First-principles data

We ran DFT (LDA) on paraelectric LiNbO3 and found that its theoretical band gap is 2.53 eV. Experimentally, LiNbO3 (R3c) has an optical gap of 3.95 eV (taking the gap as indirect, at an unstated temperature, by optical absorption, on a near-stoichiometric single crystal).
We ran DFT (LDA) on TiVMoN3 (space group P3m1) (pressurized to 2 GPa) and found that its density of states within about 0.2 eV of the Fermi level is 0.501 states/eV per atom.
We ran DFT-PBE on SrCo2ZrO6 (space group P4/mmm) (remark: doubtful: it includes the strain energy of another functional's geometry) and found that its formation energy is -2.01 eV per atom.
We ran DFT-PBEsol on 15R-SiC (space group R3m) and found that its volume is 10.3 Å³ per atom. In the lab, SiC (P3m1) shows a volume of 10.35 Å³/atom (diffraction).
When HgZn3S4 (space group P3m1) (biaxial ε∥ = +0.75%, (0001) plane) is calculated with HSE06@PBE, the theoretical band gap is 1.77 eV.
We ran DFT-r2SCAN on Ga5AlP5Sb (space group P3m1) and found that its bulk modulus is 80 GPa.
We ran DFT-PBE on Y10NiHg3 (space group P63/mmc) and found that its formation energy is -0.34 eV per atom.
We ran PET-OMat-S (machine-learned potential) on Sn5Ge11 (space group Pm) (+1.6% (001) biaxial strain, out-of-plane dimension fixed) and found that its energy relative to the unstrained cell is 5.052 meV/atom and its mean in-plane stress, positive in tension is 1.756 GPa.
We ran rev-vdW-DF2 on ZrSn2S3Se3 (space group Cm) (remark: doubtful: the gap is so narrow that the bands may be inverted) and found that its hole mass (harmonic mean over directions) is 0.419 m_e.
We ran PET-OMAD-S (machine-learned potential) on NiCdO4 (space group Imma) and found that its shear modulus (Hill average) is 20.15 GPa and its Young's modulus (Hill average) is 51.99 GPa.
We ran DFT-PBE on HfV3Si8 (space group Amm2) (uniaxially strained by +1.5% along [001]) and found that its volume is 14.1 Å³ per atom.
We ran DFT-PBEsol on BiSb (space group R3m) (uniaxially strained by +3% along [0001]) and found that its energy relative to the unstrained cell is 2.802 meV/atom and its uniaxial stress, positive in tension is 0.848 GPa.
When Hf3CN (space group R3m) is calculated with PET-OMAD-S (machine-learned potential) (remark: without LO-TO splitting), the highest zone-center phonon is 586 cm⁻¹.
When SnGeSi2O8 (space group Cmm2) (biaxial ε∥ = -2%, (001) plane) is calculated with DFT-PBEsol, the electron effective mass is 0.33 electron masses.
We ran DFT-PBEsol on PbGeC2 (space group P-4m2) (uniaxially strained by +2% along [110], zero transverse strain) and found that its mean distance to the nearest neighbour is 2.090 Å, its shortest distance from Pb to its first shell of neighbours is 2.258 Å and its longest distance from Pb to its first shell of neighbours is 2.258 Å.
We ran DFT-PBEsol on a 2D sheet of ZrSnSe4 (+1.5% equibiaxial in-plane strain) and found that its energy relative to the unstrained cell is 4.268 meV/atom and its mean in-plane stress, positive in tension is 1.046 N/m.